Computed values

Formula  Symmetry  Case  Method  Remark  Result  lab value
ordered Mg$_{0.2}$Zn$_{0.8}$Se$_{0.4}$Te$_{0.6}$  R3m, #160  [11$\bar{2}$0] axis strained uniaxially by -2%  DFT (r2SCAN)  -  lattice parameter a 4.239 Å; lattice constant c 52.48 Å; density 5.114 g/cm^3; mean nearest-neighbor separation 2.551 Å; shortest Se–neighbor distance in the first coordination shell 2.450 Å; first-shell Se bond distance (max.) 2.555 Å  -
AgCu$_5$Ni$_2$  Pmm2, #25  [100] axis strained uniaxially by -2%  HISS  -  mean atomic volume 12 Å³/atom  -
zinc metasilicate ilmenite  -  [0001] axis strained uniaxially by +1.2%  DFT (r2SCAN)  -  mean atomic volume 9 Å³/atom  unstrained ZnSiO3 (C2/c): volume = 11.05 Å³/atom (diffraction)
AuBa$_4$Li$_3$Pd$_4$Zn$_4$  R3m, #160  -  DFT-PBEsol  -  C$_{33}$ 58.84 GPa; C$_{44}$ 11.89 GPa; ν$_{VRH}$ 0.332; longitudinal wave velocity of the polycrystalline aggregate 3.205 km s⁻¹; transverse sound velocity v$_t$ of the polycrystalline aggregate 1.608 km s⁻¹; elastic Debye temperature θ$_D$ 187.3 K  -
Ba$_3$Fe$_2$Se$_9$Sr  P3m1, #156  -  WC  not the ground state  DOS within ~0.4 eV of E$_F$ 0.756 states/eV per atom; maximum spin magnetic moment on a single atom 2.856 μB  -
iron disilicide  Cmce, #64  ε$_{biax}$ = -1% in the (010) plane  hybrid DFT (HSE06)  -  mean atomic volume 12 Å³/atom  unstrained FeSi2 (Cmce): volume = 12.54 Å³/atom (diffraction)
PbTa$_5$  Cmmm, #65  -  DFT-PBEsol  -  compression modulus 189 GPa  -
Al$_2$GeMn  Cmcm, #63  ferromagnetically ordered  DFT (r2SCAN)  -  net spin moment 0.2 Bohr magnetons per atom  -